Relaxed structures from a DFT study of F on O's site in ZnInGaO4 (R3m)

They can include metastable forms and reference structures, such as a clean host or a free molecule. Learned potentials proposed many of the starting structures, and made any amorphous part.

A periodic cell (FGa9In9O35Zn9, charge +1), relaxed in r2SCAN with forces of up to 0.18 eV/Å left:
63
Lattice="-4.966 -8.6013 0 4.966 -8.6013 0 -1.6553 -4.7785 8.5883" pbc="T T T"
Zn 0.002 -5.733 0.007
Zn 0.016 -11.474 0.199
O -1.656 -12.436 0.537
O -3.314 -9.553 0.537
O 0.012 -9.547 0.537
O -0.001 -15.291 0.557
O 1.678 -12.434 0.56
O 3.311 -9.551 0.559
O -1.659 -6.676 0.557
O 1.666 -6.694 0.557
O -0.012 -3.822 0.557
O 0.009 -17.205 2.544
Ga -0.002 -15.293 2.518
O -1.653 -14.328 2.541
O 1.649 -14.339 2.542
Ga -1.664 -12.417 2.516
Ga 1.671 -12.429 2.55
O -3.311 -11.471 2.472
O 0.009 -11.47 2.461
O 3.314 -11.455 2.542
Ga -3.297 -9.561 2.5
Ga -0.007 -9.547 2.516
Ga 3.313 -9.549 2.52
O -1.651 -8.594 2.472
O 1.652 -8.602 2.542
Ga -1.654 -6.687 2.527
Ga 1.661 -6.69 2.52
O 0.013 -5.738 2.533
Ga 0.002 -3.82 2.527
O -1.657 -18.109 4.506
O -3.272 -15.312 4.508
O -0.041 -15.312 4.505
O -4.954 -12.418 4.485
O -1.65 -12.366 4.454
O 1.641 -12.413 4.492
O -3.262 -9.584 4.451
O -0.046 -9.587 4.455
O -1.653 -6.701 4.485
In 0.072 -17.242 5.442
In -1.656 -14.249 5.449
In 1.582 -8.64 5.449
In 1.654 -14.335 5.54
In 3.312 -11.464 5.541
In -0.001 -5.732 5.549
In -3.307 -11.463 5.562
In -0.007 -11.463 5.572
In -1.658 -8.604 5.563
O -3.287 -13.393 6.599
O -0.025 -13.397 6.594
O -4.974 -10.477 6.595
O -1.657 -10.509 6.628
O 1.659 -10.479 6.594
O -3.344 -7.652 6.595
O 0.025 -7.657 6.599
O -1.662 -4.773 6.601
F -1.657 -16.243 6.662
Zn -3.31 -13.365 8.578
Zn 0.01 -13.374 8.562
Zn -4.964 -10.516 8.571
Zn 1.658 -10.52 8.564
Zn -0.01 -7.65 8.578
Zn -3.304 -7.64 8.57
Zn -1.655 -4.776 8.567

A periodic cell (FGa9In9O35Zn9, charge -1), relaxed in r2SCAN with forces of up to 0.16 eV/Å left:
63
Lattice="-4.966 -8.6013 0 4.966 -8.6013 0 -1.6553 -4.7785 8.5883" pbc="T T T"
Zn -0.004 -5.752 0
Zn 0.012 -11.46 0.206
O -0.006 -15.301 0.546
O -1.655 -12.452 0.548
O -3.319 -9.574 0.532
O 0.007 -9.538 0.534
O 1.673 -12.448 0.569
O 3.314 -9.571 0.554
O -1.669 -6.678 0.555
O 1.674 -6.697 0.552
O -0.009 -3.847 0.555
O 0 -11.473 2.449
O 0.011 -17.214 2.536
Ga -0.007 -15.304 2.509
Ga -1.669 -12.437 2.524
O -3.316 -11.485 2.474
O 3.312 -11.471 2.536
Ga -3.302 -9.577 2.499
Ga 3.314 -9.565 2.514
Ga -0.012 -9.549 2.516
O -1.661 -8.603 2.464
O 1.65 -8.611 2.54
Ga -1.664 -6.697 2.526
Ga 1.66 -6.699 2.511
O 0.007 -5.755 2.541
Ga -0.002 -3.836 2.526
O 1.637 -14.354 2.551
O -1.654 -14.344 2.564
Ga 1.664 -12.443 2.552
O -1.653 -18.136 4.49
O -3.287 -15.324 4.502
O -0.028 -15.329 4.509
O -4.955 -12.431 4.482
O -1.646 -12.396 4.468
O 1.642 -12.425 4.485
O -3.258 -9.602 4.453
O -0.05 -9.602 4.454
O -1.657 -6.718 4.486
In 0.067 -17.255 5.453
In -1.657 -14.286 5.484
In 3.316 -11.478 5.547
In 1.593 -8.649 5.452
In 1.655 -14.356 5.555
In -3.304 -11.486 5.574
In -0.005 -11.484 5.583
In -1.656 -8.613 5.587
In 0.001 -5.752 5.553
O -3.299 -13.403 6.611
O -0.007 -13.406 6.606
O -4.968 -10.494 6.595
O -1.654 -10.527 6.633
O 1.662 -10.493 6.588
O -3.339 -7.674 6.613
O 0.025 -7.675 6.608
O -1.659 -4.787 6.602
F -1.664 -16.318 6.688
Zn 1.663 -10.517 8.54
Zn -0.014 -19.114 8.555
Zn -3.33 -13.37 8.581
Zn 0.014 -13.383 8.565
Zn -3.308 -7.664 8.575
Zn -0.008 -7.669 8.571
Zn -1.654 -4.788 8.558

A periodic cell (FGa9In9O35Zn9, charge +1), relaxed in r2SCAN with forces of up to 0.23 eV/Å left:
63
Lattice="-4.966 -8.6013 0 4.966 -8.6013 0 -1.6553 -4.7785 8.5883" pbc="T T T"
Zn -4.954 -8.61 0.015
Zn 1.654 -8.587 0.007
Zn 3.299 -5.738 0.008
F 1.658 -12.424 0.45
O -0.014 -15.299 0.558
O -1.673 -12.43 0.554
O -3.297 -9.566 0.554
O -0.002 -9.537 0.555
O 3.308 -9.541 0.559
O -1.634 -6.702 0.562
O 1.651 -6.687 0.56
O 0.02 -3.834 0.561
O 1.66 -14.279 2.41
O 0.056 -11.498 2.401
O 3.265 -11.499 2.41
O 0.002 -17.202 2.505
Ga 0.003 -15.284 2.531
O -1.649 -14.334 2.508
Ga -1.646 -12.425 2.524
O -3.306 -11.472 2.521
Ga -3.304 -9.559 2.526
Ga 0.007 -9.561 2.525
Ga 3.308 -9.561 2.532
O -1.648 -8.6 2.52
O 1.659 -8.604 2.512
Ga -1.649 -6.685 2.532
Ga 1.658 -6.689 2.524
O 0.003 -5.734 2.523
Ga 0.001 -3.828 2.532
Ga 1.657 -12.424 2.686
O -1.648 -18.192 4.473
O -3.303 -15.294 4.473
O 0.033 -15.281 4.472
O -4.996 -12.402 4.473
O -1.617 -12.405 4.463
O -3.315 -9.553 4.476
O 0.003 -9.599 4.464
O -1.689 -6.674 4.473
O 1.656 -12.424 4.557
In 0.003 -17.204 5.538
In -1.649 -14.327 5.521
In -3.305 -11.464 5.519
In -1.655 -8.606 5.52
In 1.652 -8.609 5.52
In -0.003 -5.732 5.527
In 1.656 -14.342 5.611
In -0.01 -11.462 5.617
In 3.317 -11.464 5.612
O -1.651 -16.248 6.603
O -3.311 -13.371 6.587
O -0.014 -13.389 6.633
O -4.953 -10.5 6.632
O -1.673 -10.5 6.616
O 1.656 -10.493 6.633
O -3.314 -7.661 6.631
O -0.007 -7.648 6.587
O -1.641 -4.786 6.638
Zn -1.813 -16.155 8.533
Zn -3.311 -13.379 8.556
Zn -4.96 -10.679 8.561
Zn -1.649 -10.516 8.577
Zn -3.168 -7.569 8.56
Zn -0.002 -7.647 8.555

A periodic cell (FGa9In9O35Zn9, charge +1), relaxed in r2SCAN:
63
Lattice="-4.966 -8.6013 0 4.966 -8.6013 0 -1.6553 -4.7785 8.5883" pbc="T T T"
O -1.653 -12.424 0.548
O 1.657 -12.426 0.543
O -0.002 -9.558 0.549
O 1.662 -6.693 0.545
O -0.001 -15.336 0.619
O -3.348 -9.534 0.621
O 3.346 -9.536 0.617
O -1.657 -6.696 0.555
O 0.003 -3.82 0.555
F 0.003 -17.209 2.549
Ga 0 -15.155 2.533
O -1.674 -14.315 2.504
O 1.678 -14.316 2.507
Ga -1.646 -12.418 2.521
Ga 1.649 -12.419 2.515
O -3.3 -11.493 2.508
O 0.003 -11.468 2.494
O 3.306 -11.495 2.508
Ga -3.193 -9.623 2.541
Ga 0 -9.565 2.522
Ga 3.194 -9.624 2.535
O -1.628 -8.596 2.514
O 1.629 -8.594 2.5
Ga -1.642 -6.686 2.517
Ga 1.648 -6.685 2.515
O 0.004 -5.736 2.502
Ga 0.004 -3.835 2.517
O -1.625 -18.138 4.434
O -0.001 -15.331 4.431
O -3.343 -9.539 4.444
O -3.304 -15.297 4.465
O -4.962 -12.419 4.464
O -1.649 -12.423 4.477
O 1.648 -12.419 4.467
O 0.005 -9.562 4.478
O -1.658 -6.695 4.464
In -1.663 -14.334 5.543
In 1.658 -14.334 5.521
In -3.314 -11.474 5.548
In 3.311 -11.47 5.52
In -1.652 -8.594 5.546
In 1.65 -8.595 5.548
In 0.002 -5.735 5.524
In 0 -17.203 5.601
In 0 -11.469 5.558
O -1.658 -16.244 6.599
O -3.324 -13.385 6.609
O 0.007 -13.4 6.6
O -4.979 -10.52 6.612
O -1.671 -10.502 6.598
O 1.677 -10.509 6.601
O -3.311 -7.63 6.61
O -0.003 -7.629 6.612
O -1.657 -4.776 6.589
Zn -1.656 -4.779 8.519
Zn -1.657 -16.245 8.571
Zn -3.312 -13.382 8.571
Zn -0.001 -13.383 8.571
Zn -4.963 -10.522 8.581
Zn -1.655 -10.513 8.57
Zn 1.656 -10.511 8.57
Zn -3.301 -7.644 8.58
Zn 0.001 -7.642 8.576

A periodic cell (FGa9In9O35Zn9, charge -1), relaxed in r2SCAN with forces of up to 0.28 eV/Å left:
63
Lattice="-4.966 -8.6013 0 4.966 -8.6013 0 -1.6553 -4.7785 8.5883" pbc="T T T"
Zn -3.257 -11.428 0.018
Zn 1.626 -8.551 0.007
Zn 3.262 -11.443 0.055
O 0.001 -15.326 0.418
O -1.634 -12.456 0.504
O 1.61 -12.463 0.49
O -0.012 -9.563 0.531
O -1.634 -6.64 0.531
O 1.631 -6.636 0.538
O -3.294 -9.49 0.557
O 3.3 -9.488 0.574
O 0.015 -3.725 0.557
Ga 0.023 -15.55 2.508
O -1.608 -14.381 2.483
O 1.627 -14.375 2.483
Ga -1.579 -12.498 2.508
Ga 1.582 -12.503 2.507
O -3.121 -11.507 2.498
O 0.005 -11.462 2.487
O 3.128 -11.528 2.458
F -4.966 -10.166 2.549
Ga -0.006 -9.56 2.515
Ga 3.183 -9.564 2.519
Ga -3.193 -9.527 2.514
O -1.583 -8.536 2.477
O 1.586 -8.545 2.486
Ga -1.642 -6.622 2.511
Ga 1.652 -6.623 2.512
O 0.005 -5.634 2.495
Ga 0.009 -3.659 2.51
O -1.675 -18.09 4.445
O -4.968 -12.349 4.445
O -3.319 -15.255 4.466
O 0.004 -15.312 4.547
O -1.619 -12.442 4.494
O 1.621 -12.443 4.491
O -0.012 -9.551 4.475
O -3.286 -9.468 4.454
O -1.644 -6.663 4.47
In 1.644 -14.33 5.548
In -3.287 -11.429 5.483
In 3.29 -11.443 5.505
In 1.634 -8.57 5.538
In 0.004 -5.686 5.502
In 0.004 -17.181 5.596
In -1.647 -14.323 5.55
In -0.005 -11.46 5.56
In -1.643 -8.557 5.57
O -1.688 -16.232 6.6
O -0.001 -13.361 6.642
O -3.319 -13.336 6.583
O -4.962 -10.501 6.557
O -1.663 -10.475 6.607
O 1.652 -10.489 6.577
O 0.008 -7.592 6.617
O -1.649 -4.765 6.562
O -3.294 -7.622 6.657
Zn -4.983 -10.54 8.547
Zn -1.653 -4.787 8.523
Zn -1.665 -16.25 8.561
Zn -3.288 -13.322 8.552
Zn 1.678 -10.535 8.564
Zn -1.659 -10.42 8.586

A periodic cell (FGa25In25O99Zn25, charge +1), relaxed in r2SCAN with forces of up to 0.14 eV/Å left:
175
Lattice="-8.2766 -4.7785 8.5883 0 9.557 8.5883 -8.2766 4.7785 -8.5883" pbc="T T T"
Ga -9.931 3.823 -6.06
Ga -6.622 3.823 -6.06
O -8.276 4.778 -6.064
Ga -8.276 6.689 -6.061
O -9.93 3.824 -4.104
O -6.625 3.825 -4.104
O -8.277 6.688 -4.104
In -13.248 1.91 -3.035
In -9.937 1.908 -3.046
In -6.619 1.908 -3.048
In -3.307 1.909 -3.036
In -11.594 4.776 -3.049
In -8.277 4.779 -3.043
In -4.962 4.778 -3.047
In -9.934 7.652 -3.049
In -6.621 7.652 -3.046
In -8.278 10.518 -3.035
O -11.586 2.869 -1.982
O -8.279 2.868 -1.972
O -4.969 2.869 -1.982
O -9.933 5.735 -1.972
O -6.623 5.736 -1.971
O -8.278 8.6 -1.982
Zn -10.099 5.831 -0.052
Zn -8.278 2.685 -0.047
Zn -11.611 2.855 -0.017
Zn -4.945 2.855 -0.02
Zn -6.467 5.825 -0.045
Zn -8.278 8.629 -0.018
F -8.276 4.779 0.421
O -13.251 1.907 0.561
O -9.954 1.899 0.557
O -6.602 1.9 0.557
O -3.305 1.908 0.561
O -11.61 4.768 0.557
O -4.947 4.767 0.557
O -9.934 7.67 0.557
O -6.622 7.67 0.557
O -8.277 10.523 0.561
O -8.277 2.931 2.407
O -9.877 5.703 2.409
O -6.677 5.702 2.407
Ga -11.588 -0.954 2.531
Ga -8.276 -0.951 2.534
Ga -4.965 -0.954 2.531
O -13.243 0 2.519
O -9.931 0.013 2.511
O -6.622 0.013 2.511
O -3.309 0 2.521
Ga -13.247 1.909 2.527
Ga -9.934 1.919 2.531
Ga -6.619 1.919 2.532
Ga -3.307 1.909 2.528
O -14.898 2.866 2.518
O -11.586 2.868 2.505
O -4.967 2.867 2.51
O -1.655 2.866 2.52
Ga -14.897 4.777 2.531
Ga -11.582 4.773 2.532
Ga -4.972 4.772 2.532
Ga -1.657 4.777 2.531
O -13.231 5.728 2.512
O -3.322 5.728 2.511
Ga -13.238 7.643 2.534
Ga -9.924 7.644 2.532
Ga -6.63 7.644 2.531
Ga -3.315 7.643 2.533
O -11.577 8.594 2.512
O -8.277 8.6 2.506
O -4.977 8.593 2.51
Ga -11.585 10.512 2.531
Ga -8.277 10.517 2.527
Ga -4.968 10.512 2.531
O -9.931 11.469 2.518
O -6.622 11.469 2.519
Ga -8.278 4.779 2.692
O -11.583 -0.953 4.48
O -8.277 -0.952 4.481
O -4.973 -0.953 4.48
O -13.239 1.915 4.48
O -9.899 1.936 4.472
O -6.656 1.935 4.473
O -3.317 1.915 4.481
O -14.895 4.784 4.48
O -11.551 4.796 4.473
O -5.004 4.797 4.473
O -1.661 4.783 4.48
O -13.241 7.645 4.481
O -9.929 7.605 4.473
O -6.627 7.605 4.472
O -3.315 7.644 4.481
O -11.59 10.507 4.48
O -8.278 10.508 4.48
O -4.966 10.507 4.48
O -8.278 4.779 4.561
In -9.93 0 5.548
In -6.625 0 5.549
In -11.583 2.871 5.544
In -4.972 2.871 5.545
In -13.241 5.738 5.548
In -3.313 5.737 5.549
In -11.59 8.598 5.549
In -8.278 8.596 5.544
In -4.966 8.599 5.548
In -8.277 -2.868 5.557
In -8.278 2.856 5.628
In -9.943 5.741 5.628
In -6.612 5.74 5.628
In -14.9 8.602 5.556
In -1.655 8.602 5.557
O -9.933 -1.908 6.612
O -6.622 -1.908 6.613
O -8.278 0.942 6.63
O -11.583 0.961 6.607
O -4.971 0.961 6.608
O -13.237 3.825 6.608
O -9.946 3.816 6.643
O -6.609 3.816 6.643
O -3.318 3.824 6.608
O -14.896 6.688 6.612
O -11.601 6.698 6.631
O -8.278 6.706 6.643
O -4.955 6.698 6.63
O -1.659 6.689 6.613
O -13.241 9.556 6.612
O -9.931 9.551 6.608
O -6.624 9.551 6.607
O -3.314 9.556 6.612
Zn -9.927 -1.917 8.58
Zn -6.628 -1.916 8.58
Zn -8.278 0.949 8.599
Zn -11.559 0.957 8.577
Zn -4.998 0.957 8.578
Zn -13.227 3.847 8.578
Zn -9.936 3.82 8.611
Zn -6.619 3.821 8.611
Zn -3.328 3.85 8.578
Zn -14.899 6.698 8.58
Zn -11.593 6.693 8.6
Zn -8.277 6.694 8.611
Zn -4.961 6.694 8.599
Zn -1.654 6.699 8.58
Zn -9.946 9.531 8.578
Zn -6.608 9.531 8.577
Zn -13.25 9.554 8.58
Zn -3.303 9.556 8.58
O -8.278 -2.87 9.15
O -9.93 -0.008 9.154
O -6.626 -0.008 9.153
O -11.597 2.861 9.152
O -8.277 2.862 9.152
O -4.957 2.862 9.152
O -13.249 5.741 9.154
O -9.936 5.737 9.152
O -6.618 5.737 9.152
O -3.306 5.743 9.153
O -14.901 8.603 9.151
O -11.597 8.603 9.154
O -8.277 8.613 9.152
O -4.957 8.603 9.154
O -1.653 8.604 9.15
O -8.276 0.953 11.104
Ga -8.277 2.866 11.122
O -9.936 3.82 11.1
O -6.617 3.82 11.1
Ga -9.933 5.734 11.122
Ga -6.62 5.735 11.122
O -11.589 6.691 11.104
O -8.276 6.694 11.1
O -4.964 6.691 11.104
O -8.278 2.869 13.07
O -9.931 5.734 13.07
O -6.623 5.734 13.07
O -8.277 4.779 15.203
Zn -8.277 4.779 17.17

A periodic cell (FGa9In9O35Zn9, charge +1), relaxed in HSE06 with forces of up to 0.15 eV/Å left:
63
Lattice="-4.966 -8.6013 0 4.966 -8.6013 0 -1.6553 -4.7785 8.5883" pbc="T T T"
Zn -4.956 -8.607 0.01
Zn 1.649 -8.592 0
Zn 3.3 -5.733 0.001
F 1.657 -12.423 0.416
O -0.009 -15.294 0.563
O -1.668 -12.423 0.561
O -3.299 -9.564 0.56
O -0.007 -9.547 0.561
O 3.309 -9.547 0.564
O -1.639 -6.701 0.568
O 1.652 -6.688 0.563
O 0.019 -3.831 0.568
O 1.659 -14.272 2.422
O 0.062 -11.503 2.418
O 3.259 -11.501 2.423
O 0.003 -17.203 2.508
Ga 0.002 -15.286 2.533
O -1.65 -14.335 2.514
Ga -1.645 -12.428 2.529
O -3.306 -11.474 2.53
Ga -3.304 -9.56 2.529
Ga 0.009 -9.562 2.529
Ga 3.307 -9.56 2.533
O -1.648 -8.601 2.529
O 1.659 -8.604 2.515
Ga -1.649 -6.686 2.535
Ga 1.657 -6.69 2.526
O 0.002 -5.734 2.527
Ga 0 -3.829 2.535
Ga 1.659 -12.424 2.707
O -1.648 -18.187 4.474
O -3.306 -15.293 4.475
O 0.03 -15.281 4.474
O -4.994 -12.405 4.476
O -1.621 -12.409 4.468
O -3.315 -9.554 4.481
O 0.004 -9.594 4.468
O -1.685 -6.674 4.475
O 1.657 -12.424 4.568
In 0.002 -17.202 5.537
In -1.651 -14.329 5.521
In -3.306 -11.467 5.519
In -1.653 -8.604 5.519
In 1.653 -8.606 5.52
In -0.002 -5.731 5.532
In 1.655 -14.344 5.609
In -0.01 -11.461 5.614
In 3.319 -11.462 5.609
O -1.653 -16.247 6.587
O -3.311 -13.371 6.581
O -0.016 -13.388 6.618
O -4.954 -10.503 6.617
O -1.672 -10.502 6.603
O 1.656 -10.492 6.618
O -3.311 -7.658 6.617
O -0.006 -7.647 6.58
O -1.643 -4.784 6.625
Zn -1.808 -16.159 8.522
Zn -3.313 -13.379 8.557
Zn -4.959 -10.679 8.551
Zn -1.65 -10.516 8.573
Zn -3.164 -7.569 8.551
Zn -0.002 -7.644 8.557

A periodic cell (FGa9In9O35Zn9, net moment 1 μB), relaxed in HSE06 with forces of up to 0.12 eV/Å left:
63
Lattice="-4.966 -8.6013 0 4.966 -8.6013 0 -1.6553 -4.7785 8.5883" pbc="T T T"
Zn -4.954 -8.607 0.019
Zn 1.649 -8.592 0.007
Zn 3.301 -5.731 0.008
F 1.649 -12.419 0.37
O -0.011 -15.295 0.564
O -1.671 -12.421 0.564
O -3.294 -9.566 0.565
O -0.009 -9.544 0.563
O 3.31 -9.544 0.565
O -1.634 -6.706 0.569
O 1.652 -6.687 0.566
O 0.026 -3.832 0.569
O 1.66 -14.261 2.406
O 0.067 -11.505 2.413
O 3.251 -11.506 2.408
O 0.003 -17.202 2.505
Ga 0.002 -15.283 2.537
O -1.65 -14.333 2.513
Ga -1.645 -12.425 2.532
O -3.307 -11.472 2.541
Ga -3.304 -9.559 2.536
Ga 0.007 -9.562 2.532
Ga 3.307 -9.56 2.537
O -1.648 -8.6 2.54
O 1.657 -8.604 2.514
Ga -1.649 -6.684 2.538
Ga 1.657 -6.689 2.529
O 0.002 -5.733 2.529
Ga 0.001 -3.828 2.538
Ga 1.658 -12.423 2.733
O -1.646 -18.192 4.476
O -3.304 -15.292 4.476
O 0.036 -15.278 4.475
O -5.001 -12.403 4.477
O -1.614 -12.407 4.471
O -3.318 -9.55 4.489
O 0.007 -9.597 4.471
O -1.69 -6.667 4.477
O 1.66 -12.424 4.581
In 0.001 -17.2 5.549
In -1.649 -14.33 5.523
In -3.307 -11.469 5.52
In -1.651 -8.6 5.52
In 1.656 -8.605 5.522
In -0.002 -5.731 5.531
In 1.657 -14.345 5.627
In -0.009 -11.46 5.626
In 3.322 -11.461 5.627
O -1.654 -16.245 6.592
O -3.309 -13.371 6.58
O -0.015 -13.388 6.627
O -4.95 -10.505 6.627
O -1.671 -10.5 6.606
O 1.658 -10.491 6.627
O -3.307 -7.659 6.627
O -0.004 -7.647 6.58
O -1.638 -4.785 6.636
Zn -1.799 -16.163 8.532
Zn -3.312 -13.38 8.552
Zn -4.956 -10.671 8.566
Zn -1.65 -10.515 8.573
Zn -3.168 -7.573 8.566
Zn 0.001 -7.643 8.551

A periodic cell (FGa9In9O35Zn9, charge +1), relaxed in DD-RSH-CAM with forces of up to 0.18 eV/Å left:
63
Lattice="-4.966 -8.6013 0 4.966 -8.6013 0 -1.6553 -4.7785 8.5883" pbc="T T T"
Zn -4.958 -8.605 0.013
Zn 1.65 -8.595 0.003
Zn 3.303 -5.732 0.003
F 1.659 -12.424 0.423
O -0.001 -15.292 0.572
O -1.661 -12.418 0.57
O -3.3 -9.563 0.569
O -0.008 -9.555 0.57
O 3.311 -9.555 0.572
O -1.645 -6.699 0.576
O 1.654 -6.689 0.572
O 0.014 -3.827 0.576
O 1.659 -14.269 2.432
O 0.064 -11.504 2.43
O 3.257 -11.503 2.433
O 0.003 -17.203 2.505
Ga 0 -15.286 2.535
O -1.65 -14.335 2.51
Ga -1.646 -12.429 2.532
O -3.306 -11.474 2.528
Ga -3.304 -9.56 2.532
Ga 0.01 -9.562 2.531
Ga 3.307 -9.558 2.535
O -1.648 -8.602 2.527
O 1.659 -8.605 2.51
Ga -1.648 -6.686 2.537
Ga 1.657 -6.69 2.529
O 0.002 -5.734 2.522
Ga 0.001 -3.83 2.538
Ga 1.659 -12.424 2.72
O -1.649 -18.183 4.472
O -3.307 -15.292 4.474
O 0.026 -15.282 4.472
O -4.991 -12.407 4.474
O -1.625 -12.411 4.467
O -3.315 -9.554 4.482
O 0.004 -9.589 4.466
O -1.682 -6.675 4.474
O 1.657 -12.424 4.569
In 0.002 -17.202 5.53
In -1.653 -14.328 5.517
In -3.306 -11.468 5.515
In -1.653 -8.604 5.515
In 1.652 -8.605 5.516
In -0.003 -5.731 5.529
In 1.655 -14.344 5.6
In -0.011 -11.461 5.605
In 3.32 -11.461 5.6
O -1.654 -16.246 6.578
O -3.311 -13.37 6.573
O -0.015 -13.387 6.606
O -4.957 -10.506 6.607
O -1.669 -10.503 6.592
O 1.656 -10.494 6.606
O -3.311 -7.654 6.607
O -0.007 -7.647 6.572
O -1.645 -4.782 6.614
Zn -1.79 -16.169 8.526
Zn -3.311 -13.379 8.564
Zn -4.958 -10.663 8.553
Zn -1.65 -10.516 8.577
Zn -3.176 -7.577 8.554
Zn -0.001 -7.645 8.564

A periodic cell (FGa9In9O35Zn9, net moment 1 μB), relaxed in DD-RSH-CAM with forces of up to 0.14 eV/Å left:
63
Lattice="-4.966 -8.6013 0 4.966 -8.6013 0 -1.6553 -4.7785 8.5883" pbc="T T T"
Zn -4.956 -8.605 0.021
Zn 1.651 -8.594 0.009
Zn 3.303 -5.732 0.01
F 1.651 -12.42 0.381
O -0.005 -15.293 0.574
O -1.666 -12.419 0.573
O -3.296 -9.564 0.574
O 3.311 -9.55 0.574
O -0.008 -9.549 0.573
O -1.64 -6.702 0.577
O 1.652 -6.687 0.576
O 0.02 -3.828 0.577
O 1.66 -14.259 2.416
O 0.069 -11.506 2.425
O 3.249 -11.507 2.418
O 0.002 -17.202 2.503
Ga 0.001 -15.283 2.539
O -1.65 -14.333 2.509
Ga -1.646 -12.426 2.535
O -3.307 -11.471 2.537
Ga -3.304 -9.559 2.538
Ga 0.008 -9.561 2.535
Ga 3.306 -9.558 2.539
O -1.649 -8.599 2.536
O 1.657 -8.604 2.51
Ga -1.648 -6.684 2.539
Ga 1.658 -6.689 2.532
O 0.002 -5.733 2.524
Ga 0.001 -3.829 2.54
Ga 1.657 -12.423 2.742
O -1.648 -18.19 4.474
O -3.305 -15.292 4.474
O 0.033 -15.278 4.473
O -4.998 -12.405 4.475
O -1.618 -12.409 4.471
O -3.316 -9.551 4.49
O 0.007 -9.593 4.47
O -1.686 -6.668 4.474
O 1.66 -12.424 4.581
In -0.001 -17.199 5.542
In -1.649 -14.331 5.52
In -3.307 -11.471 5.518
In -1.649 -8.598 5.518
In 1.656 -8.604 5.52
In -0.001 -5.731 5.53
In 1.658 -14.345 5.618
In -0.008 -11.46 5.617
In 3.322 -11.462 5.618
O -1.654 -16.245 6.585
O -3.308 -13.372 6.572
O -0.014 -13.387 6.615
O -4.953 -10.505 6.615
O -1.668 -10.502 6.595
O 1.658 -10.493 6.615
O -3.307 -7.656 6.615
O -0.003 -7.647 6.573
O -1.64 -4.784 6.624
Zn -1.786 -16.171 8.537
Zn -3.31 -13.38 8.558
Zn -4.958 -10.656 8.568
Zn -1.65 -10.515 8.576
Zn -3.18 -7.579 8.567
Zn 0.001 -7.644 8.558
